First-principles data

## full-Heusler AlVMn₂
RPBE results
a: 5.863 angstrom
experiment: a = 5.932 Å (L2_1)

## pyrite-type manganese diselenide
HSE06+D3 results
remark: D3 may have made this false
a: 6.325 angstrom
experiment: a = 6.43 Å (cubic)

## CaC2-type potassium hyperoxide
optB86b-vdW results
a: 3.858 angstrom
length of lattice vector c: 6.655 angstrom
experiment: a = 4.033, c = 6.699 Å (X-ray diffraction)

## CdI2-type titanium(II) chloride
r2SCAN+rVV10 results
a: 3.571 angstrom
length of lattice vector c: 5.891 angstrom
experiment: a = 3.561, c = 5.875 Å

## scheelite-type barium molybdate(VI)
vdW-DF2 results
a: 5.731 angstrom
length of lattice vector c: 13.063 angstrom
experiment: a = 5.585, c = 12.829 Å (powder XRD)

## titanium(III) oxybromide (TiOBr) in Pmmn
DFT-PBE results
remark: it relaxed far from the starting structure
a: 3.395 angstrom
length of lattice vector b: 4.092 angstrom
length of lattice vector c: 9.041 angstrom
experiment: a = 3.485 Å (short in-plane axis, on the paper's own axes)

## CsDyZnTe3 in Cmcm
optB88-vdW results
a: 4.411 angstrom
length of lattice vector b: 16.747 angstrom
length of lattice vector c: 11.666 angstrom
experiment: a = 4.384, b = 16.709, c = 11.619 Å (153 K, diffraction, on the paper's own axes)

## Nb3Ir in Pm-3n
PBE+D3 results
a: 5.109 angstrom
experiment: a = 5.131 Å (A15, 298 K)

## CdO in Fm-3m
optB86b-vdW results
a: 4.719 angstrom
experiment: a = 4.69 Å

## gamma-caesium lead triiodide in Pnma
PBE0 results
a: 9.060 angstrom
length of lattice vector b: 12.569 angstrom
length of lattice vector c: 8.661 angstrom
experiment: a = 10.45, b = 4.796, c = 17.76 Å (single crystal, 295 K, single-crystal X-ray diffraction, on the paper's own axes)

## FeBiBa₂S₅ in Pnma
LAK results
a: 12.393 angstrom
length of lattice vector b: 9.013 angstrom
length of lattice vector c: 9.167 angstrom
experiment: a = 12.096, b = 8.893, c = 8.824 Å (orthorhombic Pnma, powder, 300 K, synchrotron XRPD Rietveld, on the paper's own axes)

## CaC2 in I4/mmm
revPBE+D3 results
a: 3.843 angstrom
length of lattice vector c: 6.361 angstrom
experiment: a = 3.87, c = 6.37 Å (C11, CaC2 type, form stable below 480 C)

## KCu4AsS4 in P21
vdW-DF3-opt2 results
a: 6.479 angstrom
length of lattice vector b: 6.367 angstrom
length of lattice vector c: 9.533 angstrom
angle β between lattice vectors a and c: 102.37 °

## cubic cadmium difluoride
AM05 results
a: 5.405 angstrom
experiment: a = 5.389 Å (fluorite)

## orthorhombic LaFeO3 in Pnma
RPBE results
a: 5.726 angstrom
length of lattice vector b: 7.964 angstrom
length of lattice vector c: 5.601 angstrom
experiment: a = 5.56, b = 7.851, c = 5.555 Å (295 K, powder XRD, on the paper's own axes)

## AgPdI₃O₉ in P1̄
RPBE results
remark: it relaxed far from the starting structure
a: 7.977 angstrom
length of lattice vector b: 9.388 angstrom
length of lattice vector c: 8.974 angstrom
lattice angle α: 63.15 °
angle β between lattice vectors a and c: 80.05 °
lattice angle γ: 87.48 °